DFT results

W$_{2}$TeSe$_{3}$, freestanding sheet by PBE (remark: doubtful) -> effective mass of electrons 0.49 m₀
TiSSe, freestanding sheet by BLYP -> electronic DOS in a window of about ±0.2 eV centered on the Fermi energy 0.148 states/eV per atom
lonsdaleite silicon, biaxial ε$_{∥}$ = -2.25%, (0001) plane by modified Tersoff (force field) (remark: without LO-TO splitting) -> highest Γ-point phonon frequency 641 cm^-1; vs lab value: unstrained Si (4-layer polytype, P63/mmc): highest zone-centre phonon = 516 cm⁻¹ (powder, Raman at room temperature)
HfNbCN in No. 156 by PBE -> electronic DOS in a window of about ±0.2 eV centered on the Fermi energy 0.663 states/eV per atom, average Fermi velocity 2.942 10⁵ m/s
theta-alumina in No. 12, -1% [001] uniaxial strain by PBE -> calculated E$_{g}$ (direct) 4.662 eV; vs lab value: unstrained Al2O3 (sapphire, R-3c): band gap = 8.86 eV (perpendicular orientation)
BeMn$_{2}$S$_{2}$Se in No. 156, cell parameters taken from BeZn$_{2}$S$_{2}$Se by PBE -> electronic DOS in a window of about ±0.2 eV centered on the Fermi energy 0.404 states/eV per atom, spin polarization near E$_{F}$ -44.27 %, largest local magnetic moment (spin contribution) 4.186 μ_B
Nb$_{2}$S$_{3}$Se in No. 164, P$\bar{3}$m1 configuration, 5% heteroatomic pairs by vdW-DF-C09 (remark: doubtful) -> electronic DOS in a window of about ±0.4 eV centered on the Fermi energy 0.691 states/eV per atom
Cu2PtWO6 in R-3 by PET-OMat-S (machine-learned potential) -> B$_{0}$ 187 GPa